According to RPBE//rev-vdW-DF2, C15 HfZn2 [Fd-3m] (remark: only collinear orders in a small cell were searched) has a total magnetization per formula unit of 0.83 Bohr magnetons and a largest local moment of 0.68 Bohr magnetons.
According to rev-vdW-DF2, WOF3 [P212121] (remark: open d shells are described poorly without a U; only collinear orders in a small cell were searched) has a total magnetization per formula unit of 0.81 Bohr magnetons and a largest local moment of 0.65 Bohr magnetons.
Experimentally, NiCl2 (R-3m) has an ordered moment of 2.11 μB (for Ni). At the r2SCAN+rVV10//rev-vdW-DF2 level, CdCl2-type NiCl2 [R-3m] (remark: open d shells are described poorly without a U; only collinear orders in a small cell were searched) shows a total magnetization per formula unit of 0.00 Bohr magnetons and a largest local moment of 1.59 Bohr magnetons.
According to r2SCAN+rVV10//rev-vdW-DF2, Pd [Fm-3m] (remark: only collinear orders in a small cell were searched) has a total magnetization per formula unit of 0.44 Bohr magnetons and a largest local moment of 0.44 Bohr magnetons.
According to r2SCAN+rVV10//rev-vdW-DF2, cementite-type Co3C (remark: only collinear orders in a small cell were searched) has a total magnetization per formula unit of 3.91 Bohr magnetons and a largest local moment of 1.34 Bohr magnetons.
According to r2SCAN+rVV10//rev-vdW-DF2, V6Si5 [Ibam] (remark: only collinear orders in a small cell were searched) has a total magnetization per formula unit of 1.26 Bohr magnetons and a largest local moment of 0.93 Bohr magnetons.
At the r2SCAN+rVV10//rev-vdW-DF2 level, MoOBr3 [P21/c] (remark: open d shells are described poorly without a U; only collinear orders in a small cell were searched) shows a total magnetization per formula unit of 0.00 Bohr magnetons and a largest local moment of 0.80 Bohr magnetons.
Measurements on CoF2 (P42/mnm) find an ordered moment of 2.57 μB (rutile, powder, for Co, neutron diffraction). According to optB88-vdW//rev-vdW-DF2, CoF2 [P42/mnm] (remark: open d shells are described poorly without a U; only collinear orders in a small cell were searched) has a total magnetization per formula unit of 0.00 Bohr magnetons and a largest local moment of 2.62 Bohr magnetons.
At the optB88-vdW//rev-vdW-DF2 level, Ni23B6 [Fm-3m] (remark: only collinear orders in a small cell were searched) shows a total magnetization per formula unit of 1.47 Bohr magnetons and a largest local moment of 0.32 Bohr magnetons.
At the r2SCAN+rVV10//rev-vdW-DF2 level, Sc7Cl10 [C2/m] (remark: has imaginary modes; open d shells are described poorly without a U; only collinear orders in a small cell were searched) shows a total magnetization per formula unit of 0.43 Bohr magnetons and a largest local moment of 0.34 Bohr magnetons.